Computed values

Rh$_2$In$_3$ in P-3m1, No. 164, -2.4% uniaxial strain along [0001]
functional: HISS
volume: 19 Å3/atom

MnCoNiAl in F-43m
functional: r²SCAN
net magnetization: 1.2 μB/atom
measured: MnCoNiAl (alloy, Pm-3m): saturation moment per atom = 1.17 μB (0 K, VSM at 1.5 T)

CrAu$_5$ in C2/m, No. 12
functional: HISS
remark: not the ground state
calculated band gap: 0.0 eV

Mg$_2$Sn$_2$P$_3$As in C2, No. 5, +1.5% biaxial strain in the (001) plane
functional: PBEsol+D3(BJ)
volume: 25 Å3/atom

KRhSe$_2$ in R-3m, No. 166
functional: revTPSS
calculated band gap: 0.9 eV

LiZn$_2$GaO$_4$ in I-42m, No. 121
functional: PBEsol+D3(BJ)
volume: 11 Å3/atom

WAlO$_4$ in C2/m, No. 12
functional: HSE
volume: 10 Å3/atom
measured: volume = 9.78 Å³/atom (diffraction)

B$_2$PSb in R3m, No. 160
functional: GGA-PBEsol
remark: without LO-TO splitting
top zone-centre optical mode: 777 cm^-1

LuZnNO in P4/mmm, No. 123
functional: HSE
remark: without LO-TO splitting
top zone-centre optical mode: 578 cm^-1

Au$_2$N$_2$C$_2$SO in Pm, No. 6, +2% biaxial strain in the (001) plane
functional: TPSSh
calculated band gap: 2.7 eV

Ga2AlAsSb2 in Imm2
functional: HSE
volume: 27 Å3/atom

rutile VO$_2$, +2% uniaxial strain along [110], other dimensions held
functional: HSE
net magnetization: 0.3 μB/atom

CdHgZn$_4$S$_4$Se$_2$ in Cm, No. 8
functional: TM
remark: doubtful: it includes the strain energy of another functional's geometry
E$_{form}$: -0.6 eV per atom

Au$_2$GaAlSe$_4$ in I-42m, No. 121
functional: r2SCAN+D3(BJ)
calculated band gap: 0.0 eV

NiPt in R-3m, No. 166, +2.25% biaxial strain in the (10-10) plane
functional: r²SCAN
frequency of the lowest Γ-point optical mode (negative values denote imaginary frequencies): 120.4 cm^-1

Zr$_2$TaRu$_6$In$_3$ in Cmmm, No. 65
functional: HSE
polycrystalline shear wave velocity: 3.074 km/s
Debye temperature Θ$_D$ from the average sound velocity: 401.3 K

RbTlTeSe$_4$ in Cm, No. 8
functional: r²SCAN
frequency of the lowest Γ-point optical mode (negative values denote imaginary frequencies): 26.88 cm^-1

TiNiGe in Pnma, +0.75% biaxial strain in the (001) plane
functional: GGA-PBEsol
strain-induced change in total energy: 1.413 meV/atom
mean biaxial stress (tension positive): 2.206 GPa

Ga$_4$AlSb$_4$As in Imm2, No. 44
functional: r2SCAN+SOC
reciprocal of the direction-averaged inverse hole effective mass: 0.070 m₀

BaPdZnGa in Cm
functional: HSE
density of states N(E) averaged over approximately E$_F$ ± 0.4 eV: 0.493 states/eV per atom

Zr$_4$AgCu in P4/mmm, No. 123
functional: MACE-MPA-0 (machine-learned potential)
remark: without LO-TO splitting
top zone-centre optical mode: 187 cm^-1

ScZr$_4$ in I4/m, No. 87
functional: GGA-PBEsol
K$_0$: 87 GPa

Ba2Cu in P-3m1
functional: GGA-PBEsol
remark: without LO-TO splitting
top zone-centre optical mode: 113 cm^-1

Zr4Au in I4/mmm
functional: GGA-PBEsol
remark: doubtful
free-carrier plasma energy in the ab plane: 3.538 eV

Cd$_3$HgTe$_4$ in Pmm2, No. 25
functional: GGA-PBEsol
volume: 34 Å3/atom

rock-salt CdS in Fm-3m, +1% biaxial strain in the (110) plane
functional: GGA-PBEsol
frequency of the lowest Γ-point optical mode (negative values denote imaginary frequencies): 121.4 cm^-1

Ta$_3$V$_2$W in Cmmm, No. 65
functional: PET-MAD-S 1.6 (machine-learned potential)
E$_{form}$: -0.1 eV per atom

TlLaHgBr$_6$ in P312, No. 149, at 1 GPa
functional: SevenNet-0 (machine-learned potential)
remark: without LO-TO splitting
top zone-centre optical mode: 146 cm^-1

K$_2$NbO$_3$F in I4mm, No. 107
functional: GGA-PBEsol
frequency of the lowest Γ-point optical mode (negative values denote imaginary frequencies): 83.59 cm^-1
mean electronic dielectric constant ε$_∞$: 3.750
orientationally averaged refractive index in the long-wavelength limit: 1.937
optical birefringence (extraordinary minus ordinary): -0.361

In$_3$PSb$_2$ in P3m1, No. 156
functional: GGA-PBEsol
remark: without LO-TO splitting
top zone-centre optical mode: 305 cm^-1

Sr$_2$CuPbTe$_4$ in P2/m, No. 10
functional: r²SCAN
remark: without LO-TO splitting
top zone-centre optical mode: 160 cm^-1

Ba4AsSe2I in P2/m
functional: HSE
calculated band gap: 1.0 eV